Simulation summary

PBEsol run on Si1 Sn1 Ta1 (P3₂12, trigonal), at the lattice parameters of TaGeSi finished: density of states within about 0.2 eV of the Fermi level = 0.374 states/eV per atom
r2SCAN run on Hf1 Se2 Te2 Ti1 (P3m1, trigonal), -1.5% (0001) biaxial strain finished: density of states within about 0.2 eV of the Fermi level = 0.252 states/eV per atom
PBE run on SnSi2 (I4/mmm) finished: density of states within about 0.2 eV of the Fermi level = 0.456 states/eV per atom, mean Fermi velocity = 12.46 10⁵ m/s
RPBE run on TaNbP2 (P3m1) (remark: doubtful) finished: density of states within about 0.2 eV of the Fermi level = 0.416 states/eV per atom
revPBE run on Fe4 Pb1 Si3 (R3, rhombohedral) finished: density of states within about 0.2 eV of the Fermi level = 0.822 states/eV per atom, spin polarisation near the Fermi level = -76.59 %, largest spin moment on one atom = 1.534 μB
PBE run on C1 Cr1 N1 W1 (I4̄m2, tetragonal), at 4 gigapascals finished: density of states within about 0.2 eV of the Fermi level = 0.605 states/eV per atom, spin polarisation near the Fermi level = 20.73 %, largest spin moment on one atom = 2.183 μB
PBEsol run on C2 Mo1 (P6₂22, hexagonal) finished: density of states within about 0.2 eV of the Fermi level = 0.340 states/eV per atom
LDA run on MoCSi (I4mm), +3% biaxial strain in the (001) plane finished: density of states within about 0.2 eV of the Fermi level = 0.727 states/eV per atom, mean Fermi velocity = 4.143 10⁵ m/s
LDA run on In2PSb (P3m1), at 4 GPa finished: density of states within about 0.2 eV of the Fermi level = 0.047 states/eV per atom
PBE run on Rh1 W1 (P4/mmm, tetragonal) finished: density of states within about 0.2 eV of the Fermi level = 0.490 states/eV per atom, mean Fermi velocity = 7.303 10⁵ m/s, shear modulus (Hill average) = 156.5 GPa, Young's modulus (Hill average) = 398.9 GPa, elastic constant C11 = 601.4 GPa, elastic constant C12 = 95.96 GPa
r2SCAN+rVV10 run on Cr1 N5 Ti3 Zr1 (I4mm, tetragonal) finished: density of states within about 0.2 eV of the Fermi level = 0.351 states/eV per atom, spin polarisation near the Fermi level = -7.37 %, largest spin moment on one atom = 2.273 μB
r2SCAN run on MgBi (P-6m2) (remark: doubtful: it relaxed to a cell whose proportions differ from the given one's by over 8%) finished: density of states within about 0.2 eV of the Fermi level = 0.609 states/eV per atom, mean Fermi velocity = 8.303 10⁵ m/s
LAK run on N2 Nb1 Zr1 (P4/mmm, tetragonal) finished: density of states within about 0.2 eV of the Fermi level = 0.433 states/eV per atom
revPBE run on V3Nb2C5 (I4/mmm) finished: density of states within about 0.2 eV of the Fermi level = 0.544 states/eV per atom
PBEsol run on C4 Ru3 Ta1 (Cmmm, orthorhombic) finished: density of states within about 0.2 eV of the Fermi level = 0.649 states/eV per atom
WC run on hexagonal close-packed palladium, at 6 gigapascals finished: density of states within about 0.2 eV of the Fermi level = 2.185 states/eV per atom, mean Fermi velocity = 2.425 10⁵ m/s
r2SCAN run on Cu5 Ir1 Ta1 Ti3 (Amm2, orthorhombic), at 8 gigapascals finished: density of states within about 0.2 eV of the Fermi level = 0.458 states/eV per atom
LDA run on Co3AlB (Pm-3m) (remark: doubtful) finished: density of states within about 0.2 eV of the Fermi level = 0.899 states/eV per atom
AM05 run on Ni1 W1 (P4/mmm, tetragonal) finished: density of states within about 0.2 eV of the Fermi level = 0.908 states/eV per atom
PBEsol run on Au1 Cd1 Pd6 (P4/mmm, tetragonal) finished: density of states within about 0.2 eV of the Fermi level = 1.047 states/eV per atom
rSCAN run on Fe1 H1 O2 (Pmn2₁, orthorhombic), strained +6.75% in shear between [100] and [001] finished: density of states within about 0.2 eV of the Fermi level = 0.139 states/eV per atom, spin polarisation near the Fermi level = -99.99 %, largest spin moment on one atom = 0.967 μB [lab value: unstrained Fe1 H1 O2 (Pnma): ordered moment 3.8 μB (powder, for Fe, quoted from Bocquet and Kennedy)]
PBE run on HfGa (P-6m2) finished: density of states within about 0.2 eV of the Fermi level = 1.066 states/eV per atom, mean Fermi velocity = 3.951 10⁵ m/s
vdW-DF run on thallium triiodide (TlI₃) (I4/mmm, tetragonal) (remark: doubtful) finished: density of states within about 0.2 eV of the Fermi level = 0.851 states/eV per atom, mean Fermi velocity = 5.048 10⁵ m/s
LDA run on ordered Hf₀.₅Zr₀.₅N (P3̄m1, trigonal), +1.5% uniaxial deformation along [112̄0], cell otherwise fixed finished: density of states within about 0.2 eV of the Fermi level = 0.272 states/eV per atom, energy relative to the unstrained cell = 4.084 meV/atom, uniaxial stress, positive in tension = 7.938 GPa
r2SCAN run on Ga2 Li1 Pd1 (Fm3̄m, cubic), +0.8% (001) biaxial strain finished: density of states within about 0.2 eV of the Fermi level = 0.213 states/eV per atom, mean Fermi velocity = 11.12 10⁵ m/s, energy relative to the unstrained cell = 0.349 meV/atom, mean in-plane stress, positive in tension = 0.527 GPa
LDA run on C15 ScAl₂ finished: density of states within about 0.2 eV of the Fermi level = 0.593 states/eV per atom, shear modulus (Hill average) = 79.82 GPa, Young's modulus (Hill average) = 188.5 GPa, elastic constant C11 = 213.8 GPa, elastic constant C12 = 40.63 GPa, elastic constant C44 = 75.60 GPa
PBE run on CrVSe2Te2 (P-6m2), +1.5% biaxial strain in the (0001) plane finished: density of states within about 0.2 eV of the Fermi level = 0.588 states/eV per atom, spin polarisation near the Fermi level = 45.75 %, largest spin moment on one atom = 2.535 μB
r2SCAN run on L12 TaRh₃ finished: density of states within about 0.2 eV of the Fermi level = 0.494 states/eV per atom, mean Fermi velocity = 5.572 10⁵ m/s
WC run on Mg1 W1 (Cmmm, orthorhombic), -3% (010) biaxial strain finished: density of states within about 0.2 eV of the Fermi level = 0.553 states/eV per atom
LDA run on Ti (Im-3m) finished: density of states within about 0.2 eV of the Fermi level = 2.156 states/eV per atom, mean Fermi velocity = 3.132 10⁵ m/s
PBEsol run on Cu1 Zr2 (C2/m, monoclinic) finished: density of states within about 0.2 eV of the Fermi level = 0.996 states/eV per atom
SCAN run on Si2 Ta2 Ti1 Zr1 (Amm2, orthorhombic), at 6 gigapascals finished: density of states within about 0.2 eV of the Fermi level = 0.750 states/eV per atom